DFT results

| Formula | Space group | System | Functional | Remark | Result | expt. |
|---|---|---|---|---|---|---|
| Al<sub>2</sub>Cr<sub>3</sub>MoC<sub>2</sub> | P3m1, no. 156 | - | GGA-PBEsol | - | density of states within about 0.2 eV of the Fermi level 0.755 states/eV per atom; shear modulus (Hill average) 139.7 GPa; Young's modulus (Hill average) 341.0 GPa; elastic constant C11 384.6 GPa; elastic constant C12 95.12 GPa; elastic constant C13 123.8 GPa | - |
| Y<sub>2</sub>S<sub>3</sub> (yttrium sulfide) | P-3m1, no. 164 | - | GGA-PBEsol | - | shear modulus (Hill average) 18.23 GPa; Young's modulus (Hill average) 50.46 GPa; elastic constant C11 100.2 GPa; elastic constant C12 67.48 GPa; elastic constant C13 59.73 GPa | - |
| C | C2/m | -1% uniaxial strain along [100] | GGA-PBEsol | - | hole mass (harmonic mean over directions) 0.521 m_e; energy relative to the unstrained cell 2.271 meV/atom; uniaxial stress, positive in tension -11.77 GPa | C (diamond, Fd-3m): hole mass 1.1 m_e (single crystal, 1e+16 carriers per cm³, 300 K, type IIb, p-type, optical) |
| PdCo4 | C2/m | - | EAM (force field) | - | shear modulus (Hill average) 53.38 GPa; Young's modulus (Hill average) 145.3 GPa; Poisson's ratio (Hill average) 0.361; longitudinal speed of sound in a polycrystal 5.103 km/s; transverse speed of sound in a polycrystal 2.379 km/s; elastic Debye temperature 347.9 K | - |
| PbZrO<sub>3</sub> (lead zirconate) | Amm2, no. 38 | uniaxial strain ∥ [001]: -0.75% | HSE | - | volume 14.5 Å³ per atom | unstrained PbZrO3 (Amm2): volume 14.36 Å³/atom (diffraction) |
| ZnAg<sub>2</sub>SiS<sub>4</sub> | I-4, no. 82 | biaxially strained by -4.5% in the (001) plane | HSE | - | strain normal to the (001) plane 6.201 % | - |
| Zn6Si2NF | Fm-3m | - | HSE | - | density of states within about 0.2 eV of the Fermi level 0.190 states/eV per atom | - |
| MgIn<sub>2</sub>SiSn<sub>2</sub> | Ibam, no. 72 | - | SOGGA11 | doubtful: it includes the strain energy of another functional's geometry | energy of formation 0.01 eV per atom | - |
| ZrCu<sub>2</sub>BeS<sub>4</sub> | I-42m, no. 121 | - | HSE | - | calculated smallest direct gap 2.333 eV | - |
| SnGe<sub>4</sub>SeTe<sub>4</sub> | I4/mmm, no. 139 | - | GGA-PBEsol | - | volume 25.9 Å³ per atom | - |
| Ni<sub>3</sub>PtGe<sub>2</sub>Si<sub>2</sub> | Pm, no. 6 | - | r²SCAN | - | volume 13.4 Å³ per atom | - |
| Pt<sub>3</sub>PdCo<sub>4</sub> | Cm, no. 8 | applied [100]–[010] shear of +0.75% | r²SCAN | - | net moment 1.22 μB per atom | - |
| Hg<sub>3</sub>MgS<sub>2</sub>Se<sub>2</sub> | R3m, no. 160 | ε<sub>biax</sub> = +2% in the (0001) plane, all other strains zero | GGA-PBEsol | - | reflectance at 589 nm 27.89 %; refractive index at 589 nm 2.999; extinction coefficient at 589 nm 0.802; refractive index at 193 nm 2.111; extinction coefficient at 193 nm 1.669 | - |
| Sc5Ge3 | P63/mcm | - | HSE | - | calculated band gap 0.00 eV | - |
| HfO2 | Pbcn | +1.5% uniaxial strain along [001] | GLLB-SC | - | calculated smallest direct gap 7.895 eV | unstrained HfO2 (phase not stated): smallest direct gap 5.9 eV |
| Ga<sub>3</sub>AuSc<sub>3</sub>Ge<sub>2</sub> | P-62m, no. 189 | - | GGA-PBEsol | - | energy of formation -0.67 eV per atom | - |